Computed values

crystal  symmetry  case  theory  remark  result  observed
MnFePtCo  Imm2  -  DFT-PBEsol  -  mass density 12.77 g/cm3; mean nearest-neighbour distance 2.533 angstrom; lattice constant a 3.584 angstrom; lattice constant b 3.630 angstrom; c-axis length 7.290 angstrom; avg. NN distance at the Co site (12 neighbors) 2.560 angstrom  -
B2Al5As4Bi3  R3m  external pressure of 2 GPa  DFT (r2SCAN)  -  density of electronic states g(E) within roughly 0.4 eV on either side of the Fermi level 0.112 states/eV per atom  -
CaB2Se4  I4/m  -  RPA@r²SCAN  -  formation energy from the elements -0.73 eV/atom  -
PbSnSTe  P2/m  -  DFT-PBEsol  -  formation energy from the elements -0.39 eV/atom  -
scheelite-type CaMoO4  I41/a  +4.5% shear strain between [110] and [001]  WC  -  strain energy 2.830 meV/atom; shear stress component 1.581 GPa  -
FePt3  I4/mmm  -0.75% (001) biaxial strain  HSE12s  -  calculated Eg 0.00 eV  -
SiC  P3m1  +0.75% shear strain between [11-20] and [0001]  MVS  -  orientationally averaged effective hole mass (harmonic average) 0.622 m_0; median optical excitation energy 8.402 eV  unstrained SiC (phase not stated): hole mass = 1 m_e (mean value)
Rb2CrCl2Br2  I4/mmm  on the lattice of Rb2MgCl2Br2  DFT-PBEsol  -  calculated Eg 0.00 eV  -
Mo3W3Si2  R32  -  HSEsol+SOC  -  calculated Eg 0.00 eV  -
TaNb2C3  Immm  external pressure of 3 GPa  DFT-PBEsol  -  volume per atom 10.9 Å³/atom  -
CeCu2Pb2  I4/mmm  -  PET-OMat-S (machine-learned potential)  -  lowest zone-center optical phonon frequency (negative if imaginary) -54.07 1/cm  -
Ca2NbBiO6  R3  -  MACE-MPA-0 (machine-learned potential)  -  volume per atom 14.9 Å³/atom  -
V9Nb4  R-3m  -  PET-OMat-S (machine-learned potential)  -  volume per atom 15.2 Å³/atom  -
YCu4Al2  I4/mmm  -3.6% biaxial strain parallel to (001), zero out-of-plane strain  GAM  -  density of electronic states g(E) within roughly 0.2 eV on either side of the Fermi level 0.360 states/eV per atom; strain energy 38.85 meV/atom; mean in-plane stress (negative in compression) -11.89 GPa  -
AgCu2VSe4  P-42m  -  DFT (r2SCAN)  -  lowest zone-center optical phonon frequency (negative if imaginary) 56.25 1/cm  -
Na2SiS3  C2/m  -  DFT (r2SCAN)  -  formation energy from the elements -1.17 eV/atom  -
C2BiO3  C2/m  -  r²SCAN+rVV10  -  calculated Eg 2.37 eV  -
RuO4  C2/c  -1.5% axial strain in the [100] direction  r²SCAN+D3(BJ)  -  median optical excitation energy 4.672 eV; strain energy 0.459 meV/atom; applied uniaxial stress (σ > 0 for tension) -0.461 GPa  -
MoMnFeZn  F-43m  -1.5% (001) biaxial strain  DFT-PBEsol  -  volume per atom 12.0 Å³/atom  -
In2O3  C2/m  -1.5% biaxial strain in the (001) plane  BLYP+D3(BJ)  -  calculated Eg 0.75 eV  In2O3 (Ia-3): optical gap = 3.75 eV (undoped)
Ti3Ru2Cu  P4/mmm  -  DFT (r2SCAN)  -  volume per atom 14.4 Å³/atom  -
NaBaSrO6At  F-43m  -  DFT (r2SCAN)  doubtful  orientationally averaged effective hole mass (harmonic average) 1.539 m_0  -
WB4  Immm  -  hybrid DFT (HSE06)  -  calculated Eg 0.00 eV  -
Au4CuBi4  I-42m  external pressure of 6 GPa  DFT (r2SCAN)  -  calculated Eg 0.00 eV  -
Sc2MnTeO8  Cmmm  without spin polarization  r²SCAN+rVV10  -  total energy relative to the ferromagnetically initialized calculation 1877 meV per Mn atom  -
PdGa2F8  C2/m  external pressure of 2 GPa  r²SCAN+rVV10  -  first-shell Ga bond distance (max.) 1.998 angstrom; volume change -3.203 %  -
Y3GaSe2  Immm  at 1.5 GPa  PET-MAD-S 1.6 (machine-learned potential)  -  volume per atom 24.5 Å³/atom  -
S  C2/c  -  DD-RSH-CAM  -  calculated Eg^dir 3.545 eV  -
TaCoNi2  P4/mmm  -  hybrid DFT (HSE06)  -  C33 402.8 GPa; C44 142.8 GPa; Poisson's ratio (Voigt–Reuss–Hill average) 0.289; vL (polycrystal) 5.781 km/s; transverse elastic wave velocity in the polycrystal 3.150 km/s; Debye temperature from elastic constants 460.0 K  -
LaScO  P4/nmm  -  MACE-MPA-0 (machine-learned potential)  -  K0 39 GPa  -
C26H16O2  P21/c  -  r²SCAN+D3(BJ)  -  lattice constant a 17.63 angstrom; lattice constant b 7.358 angstrom; c-axis length 6.571 angstrom; mass density 1.420 g/cm3; mean nearest-neighbour distance 1.164 angstrom; conventional unit cell angle β 98.44 deg  a = 17.914, b = 7.661, c = 6.658 Å (single crystal, 296 K, single-crystal X-ray diffraction, on the paper's own axes)
Zr2TiSn2Se10  P3m1  -0.8% axial strain in the [1-100] direction  r²SCAN+D3(BJ)  -  calculated Eg^dir 0.444 eV  -